Calculated properties

With HSE06, we obtain for zinc metaborate (I4̄) a magnetic moment of 0.00 μB per atom. With r2SCAN+U, we obtain for the (110) surface of Cu3Hf2Ta2O12 (Pn-3) (remark: may be polar) a surface energy of 1.57 J m⁻². With r2SCAN, we obtain for perovskite YTiO₃ (Pnma) a formation energy of -3.53 eV per atom. With r2SCAN, we obtain for Mo₂GaC MAX phase (101̄2) (P6₃/mmc) a vacuum work function of 3.93 eV. Calculations on Bi2GeWO8 (P-1) with r2SCAN yield a bulk elastic modulus of 105 GPa. As measured, BaSi2O5 (amorphous) has a density of 3.734 g/cm³. Calculations on barium disilicate (Cmce) with r2SCAN yield a mass density of 5.08 g cm⁻³, a signed distance to the hull of all other phases (positive above) of 159 meV atom⁻¹ and a crystal binding energy relative to isolated atoms of 6.21 eV per atom. Calculations on Ba₈O(O₂)₇ (C2/m) with r2SCAN yield an average volume per atom of 17.2 Å3/atom. With r2SCAN, we obtain for WNi₅Cu₃ (Amm2) a formation energy of -0.01 eV per atom. With r2SCAN, we obtain for Sr4In (P21/c) a mass density of 3.23 g cm⁻³, a signed distance to the hull of all other phases (positive above) of 23 meV atom⁻¹, a crystal binding energy relative to isolated atoms of 2.17 eV per atom and a total DOS at the Fermi energy of 0.51 per eV per atom. With r2SCAN, we obtain for Sr2Pa2O7 (Fd-3m) a shear modulus of 58 GPa and an E-modulus of 147 GPa. With r2SCAN, we obtain for AlTaN₂ (202̄1) (P6₃/mmc) (remark: may be polar) a surface energy of 2.66 J m⁻². Calculations on In₈CAs₇S₃₁F (010) (P1) with r2SCAN+rVV10 yield a surface energy of 0.30 J m⁻². With r2SCAN, we obtain for TiMoAl₂Si₂ (Pmma) a bulk elastic modulus of 146 GPa. Calculations on Ba₈Lu₃HfTa₄O₂₄ (Pm3̄m) with r2SCAN yield a shear modulus of 96 GPa and an E-modulus of 240 GPa. With r2SCAN, we obtain for KCuAu6 (C2/m) an average volume per atom of 19.9 Å3/atom. Calculations on K₂SbOF₅ (P4nc) with HSE06 yield a calculated band gap of 5.27 eV. Calculations on Ac₂MgSiN₄ (P3₁21) with r2SCAN yield an average volume per atom of 15.8 Å3/atom. With HSE06 with spin-orbit coupling, we obtain for BaSnAs₂ (I4/mcm) a ΔE_g (smallest vertical gap minus band gap, HSE06 with SOC) of 1.12 eV and an E_g(HSE06) − E_g(HSE06+SOC) of 0.15 eV. Calculations on SrLaMgTaO₆ (P2₁) with r2SCAN+U, scaled to measurement yield a Mn²⁺ luminescence energy from r2SCAN+U of 1.58 eV. With r2SCAN, we obtain for Sr₂MgOsSi₂ (P4/nmm) a mass density of 5.15 g cm⁻³, a signed distance to the hull of all other phases (positive above) of 39 meV atom⁻¹, a crystal binding energy relative to isolated atoms of 4.24 eV per atom and a total DOS at the Fermi energy of 0.18 per eV per atom. With HSE06 (on a learned potential's structures, which DFT didn't relax again where its forces were small, with any size correction from that potential's own relaxations, and in HSE06's lattice), we obtain for tritin tetranitride (I4̄3d) (ion: Cu, by: interstitial, directions: 1) a lowest barrier to long-range interstitial Cu migration with the HSE06 hybrid functional of 0.66 eV. Calculations on BiIn3Te2 (I4/mmm) with r2SCAN+rVV10 yield a mass density of 7.51 g cm⁻³, a signed distance to the hull of all other phases (positive above) of 30 meV atom⁻¹, a crystal binding energy relative to isolated atoms of 2.86 eV per atom and a total DOS at the Fermi energy of 0.33 per eV per atom. With HSE06, we obtain for Bi₂Mg₁₀Te₇ (Imm2) a calculated band gap of 2.12 eV. Calculations on Sr₂BiScO₆ (P2₁/c) with DD-RSH-CAM with spin-orbit coupling yield a calculated lowest direct band-to-band transition energy minus band gap in DD-RSH-CAM of 0.17 eV. Calculations on Cd4Se3S5 (R3) with r2SCAN yield a mass density of 5.19 g cm⁻³, a signed distance to the hull of all other phases (positive above) of 74 meV atom⁻¹ and a crystal binding energy relative to isolated atoms of 2.68 eV per atom. Experimentally, Mn3O4 (I41/amd) has a saturation moment per atom of 0.264 μB (body-centred tetragonal, 0 K). With r2SCAN+U, we obtain for hausmannite (manganomanganic oxide) a magnetic moment of 0.00 μB per atom. With r2SCAN, we obtain for ScMo₂As₂S₂ (0001) (P6₃/mmc) a surface energy of 0.04 J m⁻². With a hybrid's calculation of manganese's light (HSE06 ΔSCF on r2SCAN+U's structure, scaled to measurement), we obtain for SrCdB2O5 (C2/c) a Mn²⁺ emission energy of 1.92 eV. Calculations on CdIn₂GeN₄ (I4̄2m) with HSE06 yield a calculated lowest direct bandgap of 1.15 eV. With r2SCAN+U, we obtain for Ti₂₀V₃O₄₈ (Cm) a bulk elastic modulus of 193 GPa. With HSE06, we obtain for In3B7N10 (P-6) a calculated band gap of 0.67 eV. Calculations on Zr₃Ta₃N (Fd3̄m) with r2SCAN yield a shear modulus of 56 GPa and an E-modulus of 149 GPa.